crystal & space group & method & remark & atomic volume [Å^3/atom] & measured \\
\hline
indium bismuthide & No. 194 & PET-OMAD-S (machine-learned potential) & doubtful: it relaxed to a cell whose proportions differ from the given one's by over 8% & 30.2 & InBi (P4/nmm): volume 29.88 Å³/atom (diffraction) \\
Pb2SSe & No. 166 & DFT (PBE) & - & 28.5 & - \\
Cs4S4Sn & No. 215 & PET-OMAD-S (machine-learned potential) & - & 36.8 & - \\
HfTiGeSi3 & C2 & PET-OMat-S (machine-learned potential) & - & 15.7 & - \\
Pb3Se4Sn & No. 221 & DFT (PBE) & - & 29.5 & - \\
GeO8SiSnZr & No. 47 & rigid-ion Morse (force field) & - & 10.7 & - \\
H2Li8NP & No. 82 & DFT (PBEsol) & - & 11.8 & - \\
Al3AsP2 & No. 44 & PET-MAD-S 1.6 (machine-learned potential) & - & 21.3 & - \\
ScB2N3 & C2/m & DFT (PBE) & - & 9.1 & - \\
S2Se2SnTi & No. 12 & PBE+D3(BJ) & - & 22.2 & - \\
BrClNa2 & No. 123 & PBEsol+D3(BJ) & - & 22.9 & - \\
WCrN2 & R3 & r2SCAN meta-GGA & - & 9.1 & - \\
thenardite (sodium sulfate) & No. 70 & DFT (PBEsol) & - & 12.7 & volume 12.67 Å³/atom (diffraction) \\
rock-salt lead telluride & No. 225 & PET-MAD-S 1.6 (machine-learned potential) & - & 35.2 & volume 33.36 Å³/atom (120 K, diffraction) \\
hexagonal zinc telluride & No. 186 & DFT (PBE) & - & 29.5 & volume 27.59 Å³/atom (diffraction) \\
vanadium disilicide & No. 70 & DFT-LDA & - & 12.2 & VSi2 (P6422): volume 12.82 Å³/atom (diffraction) \\
rock-salt HfN & Fm-3m & DFT (PBEsol) & doubtful: two programs disagree under PBEsol & 11.3 & volume 11.53 Å³/atom (diffraction) \\
H8HfV2Zr & No. 166 & PET-OMat-S (machine-learned potential) & - & 7.7 & - \\
AgGaMg2S4 & No. 31 & DFT (PBEsol) & - & 21.8 & - \\
orthorhombic magnesium silicon nitride & No. 33 & DFT (PBE) & - & 10.9 & - \\
C6NbTa3W2 & No. 189 & PET-OMat-S (machine-learned potential) & - & 11.2 & - \\
SSeZn2 & No. 160 & PET-OMAD-S (machine-learned potential) & - & 20.8 & - \\
AuCu3-type LaPb3 & - & PBE+D3(BJ) & - & 29.3 & volume 30.16 Å³/atom (diffraction) \\
N2NbTi & No. 164 & PET-OMat-S (machine-learned potential) & - & 10.5 & - \\